Calculated properties

We ran r2SCAN on orthorhombic EuCdGeS₄ (Ama2, #40) and found that its volume is 24.1 Å³ per atom.
We ran rev-vdW-DF2 on PtCu3 (Pm-3m) and found that its volume is 12.7 Å³ per atom.
When anti-La2O3-type Mg₃Sb₂ is calculated with PBE+D3, the volume is 25.3 Å³ per atom. Measurements on it find a volume of 26.18 Å³/atom (diffraction).
We ran PBEsol on rhombohedral K₂Mg(CO₃)₂ (R3̄m, #166) and found that its volume is 12.0 Å³ per atom.
When MoPt2-type VPt₂ is calculated with PBE0, the volume is 14.7 Å³ per atom. Experimentally, it has a volume of 14.39 Å³/atom (diffraction).
When triclinic Ag₆Mo₁₀O₃₃ (P1̄, #2) is calculated with r2SCAN0, the volume is 13.3 Å³ per atom. When it is measured, the volume is 13.71 Å³/atom (diffraction).
When TiMn2 (P63/mmc) is calculated with r2SCAN+rVV10, the volume is 13.9 Å³ per atom. Experiment gives it a volume of 13.27 Å³/atom (diffraction).
When pyrite-type RhSe2 (Pa-3) is calculated with r2SCAN-L, the volume is 18.8 Å³ per atom. In the lab, it shows a volume of 17.84 Å³/atom (diffraction).
When tetragonal La₄InSbS₉ (P4₁2₁2, #92) is calculated with r2SCAN, the volume is 25.4 Å³ per atom. When it is measured, the volume is 24.90 Å³/atom (293 K, diffraction).
When cubic NaClO₃ is calculated with HSE06+D3, the volume is 13.7 Å³ per atom. In the lab, it shows a volume of 14.05 Å³/atom (diffraction).
We ran r2SCAN+D4 on rhombohedral AsI₃ (R3̄, #148) and found that its volume is 39.7 Å³ per atom. As measured, it has a volume of 40.19 Å³/atom (diffraction).
We ran SCAN on monoclinic Na₂CdSnS₄ (C2, #5) and found that its volume is 26.4 Å³ per atom.
We ran AM05 on T′-Nd₂CuO₄ (I4/mmm, #139) and found that its volume is 13.4 Å³ per atom. In the lab, it shows a volume of 13.53 Å³/atom (diffraction).
When hcp Gd (P6₃/mmc, #194) is calculated with r2SCAN+rVV10, the volume is 33.2 Å³ per atom. Measurements on Gd (P63/mmc) find a volume of 33.10 Å³/atom (diffraction).
We ran r2SCAN+D4 on orthorhombic Dy₄GaSbS₉ (Aea2, #41) and found that its volume is 21.6 Å³ per atom. Measurements on it find a volume of 21.73 Å³/atom (293 K, diffraction).
We ran RPBE on P-phase NaNbO3 (Pbcm) and found that its volume is 12.8 Å³ per atom. Experimentally, it has a volume of 11.88 Å³/atom (diffraction).
We ran r2SCAN+D3 on perovskite HoCoO₃ and found that its volume is 10.0 Å³ per atom. Experimentally, it has a volume of 10.27 Å³/atom (diffraction).
When Ruddlesden-Popper Sr₂TiO₄ is calculated with BEEF-vdW, the volume is 14.0 Å³ per atom. Measurements on it find a volume of 13.58 Å³/atom (diffraction).
When Yb2Ti2O7 (Fd-3m) is calculated with revTPSS, the volume is 11.5 Å³ per atom. In experiments on it, the volume is 11.48 Å³/atom (293 K, diffraction).
We ran PBE on orthorhombic Pb₂(VO)₃(SeO₃)₅ (Pnma, #62) and found that its volume is 15.7 Å³ per atom. In the lab, Pb2(VO)3(SeO3)5 (Pnma) shows a volume of 14.74 Å³/atom (293 K, diffraction).
When C15 ZrV₂ (Fd3̄m, #227) is calculated with HSE06, the volume is 17.7 Å³ per atom. Experiment gives it a volume of 17.15 Å³/atom (diffraction).
When cubic Be₃Mn₄Si₃O₁₂S (P4̄3n, #218) is calculated with PBE+U, the volume is 12.8 Å³ per atom. Experimentally, it has a volume of 12.14 Å³/atom (diffraction).
When L21 Rh₂MnSn is calculated with optB88-vdW, the volume is 15.5 Å³ per atom. In the lab, it shows a volume of 15.20 Å³/atom (diffraction).
We ran LDA on orthorhombic SnSe (Pnma, #62) and found that its volume is 25.1 Å³ per atom. When SnSe (Fm-3m) is measured, the volume is 27.27 Å³/atom (diffraction).